Computed values

1. K2NiF4-type Ca2SiO4 (I4/mmm): r²SCAN pressure derivative of the band gap -3.6 meV/GPa, computed band gap volume deformation potential 0.61 eV, computed derivative of the smallest direct gap with respect to ln V -0.54 eV, incompressibility K 172 GPa [measured: Ca2SiO4 (P21/c): bulk modulus = 103 GPa (powder)]
2. VCoRuRh (Pmmm): r²SCAN largest spin magnetic moment in an atom-centered sphere 1.48 Bohr magnetons
3. C14H12CdN8S2 (#2): r²SCAN+rVV10 first-neighbor distance r(C–H) 1.08 Å, first-neighbor distance r(C–N) 1.17 Å, first-neighbor distance r(C–S) 1.63 Å, first-neighbor distance r(Cd–N) 2.27 Å
4. CaMgCu2 (Pnma): r²SCAN orbital-resolved DOS at EF for Ca 3d (eV⁻¹ per Ca atom) 0.43, orbital-resolved DOS at EF for Cu 3d (eV⁻¹ per Cu atom) 0.062
5. NiPt5Te12 (#12): r²SCAN+rVV10 total DOS at the Fermi energy calculated with SOC 0.33 per eV per atom
6. Rb2IrBr5Cl (#107): r²SCAN+rVV10 first-neighbor distance r(Ir–Cl) 2.35 Å, first-neighbor distance r(Ir–Br) 2.47 Å, first-neighbor distance r(Rb–Br) 3.61 Å
7. Pd3PtAu2 (#123): r²SCAN bulk modulus B0 186 GPa
8. CeMoO4Br (#7): r²SCAN+U crystal density 5.47 g/cc
9. Mo2CoRh (#47): r²SCAN optical absorption per unit volume of a small spherical particle in water between 400 and 700 nm 7.9 μm²/μm³, optical absorption per unit volume of a small spherical particle in water between 700 and 1350 nm 2.7 μm²/μm³
10. V4ZnGeC2 (#187): r²SCAN ΔHf -0.47 eV atom⁻¹
11. Ag2PO4 (Fddd): r²SCAN V/N 12.8 A^3/atom
12. Ba2ThMoO6 (#87): r²SCAN+U E_hull 51 meV atom⁻¹, crystal density 7.28 g/cc, formation enthalpy with spin-orbit coupling -3.152 eV atom⁻¹
13. Ba3YMo2O9 (#12): r²SCAN+U shifted to the HSE06 gap RI at 589 nm (along b) 2.11, refractive index at 589 nm for light polarized almost perpendicular to the bc plane 2.19, n at 589 nm along the indicatrix axis 7° from the crystallographic c axis 2.53
14. Lu5Ni2In4 (#55): r²SCAN first-neighbor distance r(Lu–Ni) 2.67 Å, first-neighbor distance r(Ni–In) 2.78 Å, first-neighbor distance r(Lu–In) 3.08 Å
15. PtCrTaO6 (P42nm): r²SCAN+U valence-band hole effective mass within the ab plane 5.8 mₑ, effective mass of holes in the c direction 6.0 mₑ
16. Na2MgHfSe4 (#10): r²SCAN mh* along b 0.44 mₑ, hole mass 2° off the a-axis 1.0 mₑ, effective hole mass along a direction tilted 2° from the normal to the a–b plane 5.5 mₑ